First-principles data

Within PET-OMAD-S (machine-learned potential), tetragonal Pd4Se (P-42_1c, no. 114) is found to have a cell volume per atom of 15.4 Å³ per atom.
In experiments on Si3N4 (P31c), the volume is 10.49 Å³/atom (diffraction). α-trisilicon tetranitride was studied in GGA-PBEsol, where its cell volume per atom equals 10.6 Å³ per atom.
ScMg2Se3F (P-6m2) was studied in GW (G0W0@PBE), where its computed lowest direct bandgap equals 3.151 eV.
Within GGA-PBE, orthorhombic Na6Cl5I (Cmmm, no. 65) (remark: doubtful: it includes the strain energy of another functional's geometry) is found to have an enthalpy of formation of -1.82 eV atom⁻¹.
trigonal PtHgIn (P3m1, no. 156) (biaxially strained by -3.6% in the (0001) plane, cell otherwise fixed) was studied in rSCAN, where its N(E) within ~0.2 eV of EF equals 0.361 states/eV per atom.
When unstrained TiFe2 (P63/mmc) is measured, the volume is 13.00 Å³/atom (diffraction). Within EAM (force field), C14 Laves phase TiFe2 (+2% [11-20] uniaxial strain) is found to have a cell volume per atom of 13.4 Å³ per atom.
Within DFT-LDA, hexagonal NbSeTe (P-6m2, no. 187) (P-6m2 ordered phase, 35% dissimilar pairs) (remark: doubtful: it includes the strain energy of another functional's geometry) is found to have an enthalpy of formation of -0.64 eV atom⁻¹.
Measurements on InS (Pnnm) find a = 4.451, b = 10.65, c = 3.946 Å (orthorhombic, single crystal, 275 K, single-crystal X-ray diffraction, on the paper's own axes). Within r2SCAN meta-GGA, orthorhombic indium(II) sulfide (Pnnm, no. 58) (initial symmetry Pnnm) (remark: doubtful) is found to have an a-axis lattice constant of 4.715 Å.